Ru₄NiSi₅ (C2/m) by N12 -> volume 12 Å³/atom
Pt₈Li (I4/mmm) by DFT-PBEsol -> volume 15 Å³/atom
TiAg4Cu5 (P3m1) by PET-OMat-S (machine-learned potential) (remark: without LO-TO splitting) -> highest zone-center phonon 241 cm-1
Pb₄Cu₄TeSSe₄ (P1̄) by vdW-DF3-opt2 -> volume 23 Å³/atom
C26H12Cl4GaSe14 (P21/m) by rVV10 (remark: doubtful: the average over energy may be far from the value at the Fermi level itself, and can even change the other way) -> density of states within about 0.4 eV of the Fermi level 0.057 states/eV per atom
Zr₂ZnAl (Pmmm) by MACE-MPA-0 (machine-learned potential) (remark: without LO-TO splitting) -> highest zone-center phonon 259 cm-1
wurtzite-derived Mg₂PN₃ by DFT-HSE06 -> volume 11 Å³/atom [experiment: volume = 10.87 Å³/atom (diffraction)]
AgCu2PSe4 (I-42m) by DFT-r2SCAN -> formation energy -0.2 eV/atom